Simulation summary

Crystal; Symmetry; System; Method; Remark; Result; expt.
alpha-yttrium dicarbide; -; ε_biax = +1% in the (001) plane; PET-OMat-S (machine-learned potential); -; volume 14.2 Å³ per atom; unstrained YC2 (I4/mmm): volume 13.95 Å³/atom (diffraction)
tetragonal Sc-Ru-Ni compound Sc2RuNi; P4/mmm; -; HSE06; -; density of states within about 0.2 eV of the Fermi level 0.263 states/eV per atom; -
RbKO; P42/mmc; -; PET-OMAD-S+D3(BJ) (machine-learned potential); -; lowest optical phonon at the zone centre (negative if imaginary) 41.91 cm⁻¹; -
orthorhombic Ti-Cd-Cu compound Ti6Cd2Cu; Fmmm; -; PBEsol; -; bulk modulus 109 GPa; -
tetragonal Sc-Co-Ir-Sn compound Sc6CoIr3Sn2; I4mm; -; r2SCAN; -; energy of formation -0.84 eV per atom; -
orthorhombic ordered Ta0.25Nb0.75; Cmcm; -; HISS; -; density of states within about 0.2 eV of the Fermi level 1.034 states/eV per atom; -
tetragonal ordered Cs0.5Rb0.5LiSe; P4mm; -; r2SCAN; -; hole mass (harmonic mean over directions) 0.982 m_e; -
Au2Al2Se3Te; C2; at 6 GPa; HSE06; -; calculated smallest direct gap 2.219 eV; -
cubic Zr-Nb-V compound ZrNbV4; F-43m; -; r2SCAN; -; density of states within about 0.2 eV of the Fermi level 1.815 states/eV per atom; -
rhombohedral lithium iron fluoride (LiFeF6); R-3; -; HSE06; -; volume 12.3 Å³ per atom; -
monoclinic calcium bismuth niobium oxide (Ca2BiNbO6); C2/m; -; PBEsol; -; mean electron mass 0.47 electron masses; -
Ta3Rh; Pm-3n; -; r2SCAN-L; -; energy of formation -0.31 eV per atom; -
tetragonal ordered Hf0.5Zr0.5RuSb; P-4m2; -; optB88-vdW; -; "elastic constant C33 206.2 GPa; elastic constant C44 35.15 GPa; Poisson's ratio (Hill average) 0.362; longitudinal speed of sound in a polycrystal 4.559 km/s; transverse speed of sound in a polycrystal 2.120 km/s; elastic Debye temperature 256.2 K"; -
orthorhombic Pd-In-Hf-Ga compound Pd6In3HfGa2; Cmmm; -; LDA; doubtful: it includes the strain energy of another functional's geometry; energy of mixing from Pd2InHf and Pd2InGa in the P4/mmm structure -21.81 meV/atom; -
tetragonal Nb-W-Mo compound Nb3W4Mo; P4/mmm; -; PET-OMat-S (machine-learned potential); without LO-TO splitting; top optical phonon 264 cm⁻¹; -
K2NaLiTeSe; I212121; -; optB88-vdW; -; volume 29.5 Å³ per atom; -